DFT results

[DFT-HSE06] monoclinic PdSeS in P2_1/c: calculated direct gap E_g^dir = 1.47 eV [observed: PdSeS (alloy, Pbca): band gap = 0.65 eV]
[r2SCANh] tetragonal Li5CuSe3 in I-4m2: calculated direct gap E_g^dir = 3.07 eV, mass density = 3.59 g/cm^3, energy above the lowest-energy combination of other phases = 9 meV atom⁻¹
[DFT-r2SCAN] tetragonal LiAgI2 in P4/mmm: calculated direct gap E_g^dir = 2.74 eV
[r2SCANh] tetragonal Li4MoO5 in I4: calculated direct gap E_g^dir = 4.25 eV, mass density = 3.85 g/cm^3, energy above the lowest-energy combination of other phases = 33 meV atom⁻¹